With LDA, we obtain for GaIn2N3 in P-3m1 ([0001] axis strained uniaxially by +0.75%) a volume per atom of 11.2 Å^3/atom.
With PBEsol, we obtain for ordered BeSnP0.5As1.5 in C2 (+3% (001) biaxial strain) a volume per atom of 22.1 Å^3/atom.
Calculations on chalcopyrite zinc germanium arsenide with PET-OMAD-S+D3(BJ) (machine-learned potential) yield a volume per atom of 21.7 Å^3/atom. When ZnGeAs2 (I-42d) is measured, the volume is 22.40 Å³/atom (diffraction).
With r²SCAN, we obtain for ZrPdAg in P4/nmm a volume per atom of 18.2 Å^3/atom.
Calculations on Lu3LiAl2 in P4/mmm with HSE06 yield a volume per atom of 22.6 Å^3/atom.
Calculations on As2S4Sr in P1 with optB88-vdW yield a volume per atom of 26.2 Å^3/atom.
Calculations on strontium hafnate (SrHfO3) in Cmcm with PBEsol yield a volume per atom of 13.3 Å^3/atom.
With PBEsol, we obtain for LiBiSSe in R3m a volume per atom of 22.1 Å^3/atom.
With r²SCAN, we obtain for Sr2AlO3H in I4mm a volume per atom of 12.9 Å^3/atom.
With HSEsol, we obtain for α-Cr2Ti a volume per atom of 12.7 Å^3/atom. Measurements on Cr2Ti (P63/mmc) find a volume of 14.05 Å³/atom (diffraction).
With PET-OMat-S (machine-learned potential), we obtain for Al2InPd2 in C2/m a volume per atom of 18.0 Å^3/atom.
With PET-OMat-S (machine-learned potential), we obtain for Ag5In in C2/m a volume per atom of 18.6 Å^3/atom.
With TM, we obtain for copper (Cu) in Fm-3m a volume per atom of 11.3 Å^3/atom. In experiments on Cu (Fm-3m), the volume is 11.49 Å³/atom (180 K, diffraction).
With LDA, we obtain for L12 FeNi3 in Pm-3m a volume per atom of 10.3 Å^3/atom. Measurements on it find a volume of 11.14 Å³/atom (diffraction).
With PBEsol, we obtain for BeCd3O4 in I-42m a volume per atom of 13.0 Å^3/atom.
Calculations on MoNbW8 in P-1 with vdW-DF2 yield a volume per atom of 17.2 Å^3/atom.